Computed values

rev-vdW-DF2 gives CdCl4F2Sr2 in P-4m2 a V/N of 22.5 Å³/atom.
DFT-r2SCAN predicts that N2SY2Zn in R3m has a V/N of 16.1 Å³/atom.
DFT-r2SCAN predicts that Cu2ScSi2 in I4/mmm has a V/N of 14.5 Å³/atom.
r²SCAN+rVV10 gives Bi4Pd4Zr3 in Amm2 a V/N of 24.0 Å³/atom.
DFT-r2SCAN gives BNZn8 in P3m1 a V/N of 14.0 Å³/atom.
r²SCAN+rVV10 predicts that KSn2S4 in R-3m has a V/N of 26.9 Å³/atom.
r²SCAN+rVV10 gives HgS3Zn2 in P61 a V/N of 21.2 Å³/atom.
DFT-r2SCAN gives BaCu4Ga4 in I4/m a V/N of 18.1 Å³/atom.
DFT-r2SCAN gives KS2Zr in R-3m a V/N of 22.5 Å³/atom.
DFT-r2SCAN predicts that Tl3NbO4 in P-3 has a V/N of 24.5 Å³/atom.
DFT-r2SCAN predicts that CaCu2S4Th in P-3m1 has a V/N of 21.4 Å³/atom.
r²SCAN+rVV10 predicts that AsNaTe2 in R-3m has a V/N of 28.2 Å³/atom.
r²SCAN+rVV10 gives SSc2Se2 in Immm a V/N of 22.8 Å³/atom.
DFT-r2SCAN gives Ru2VGa in P4/mmm a V/N of 13.3 Å³/atom.
DFT-r2SCAN gives GeLaLiS4 in P21 a V/N of 25.1 Å³/atom.
r²SCAN+rVV10 predicts that MnNaSb in P4/nmm has a V/N of 24.2 Å³/atom.
DFT-r2SCAN gives CeCo6Ni6B6 in R-3m a V/N of 9.8 Å³/atom.
DFT-r2SCAN gives BaCu2Li4 in P4/mmm a V/N of 21.2 Å³/atom.
Experiment gives Li2Sb (P-62c) a volume of 19.83 Å³/atom (diffraction). DFT-r2SCAN gives Li2Sb in Fm-3m a V/N of 22.8 Å³/atom.
r²SCAN+rVV10 gives CsPd5S2Sn in P4/mmm a V/N of 19.4 Å³/atom.
r²SCAN+rVV10 gives CdGaInTe4 in I-4 a V/N of 33.3 Å³/atom.
r²SCAN+rVV10 gives AcKS2Te4Th in I4mm a V/N of 30.8 Å³/atom.
DFT-PBE gives Pd3Se2Tl2 in R-3m a V/N of 22.0 Å³/atom.
r²SCAN+rVV10 gives CaMn2Sb2 in P-3m1 a V/N of 26.0 Å³/atom.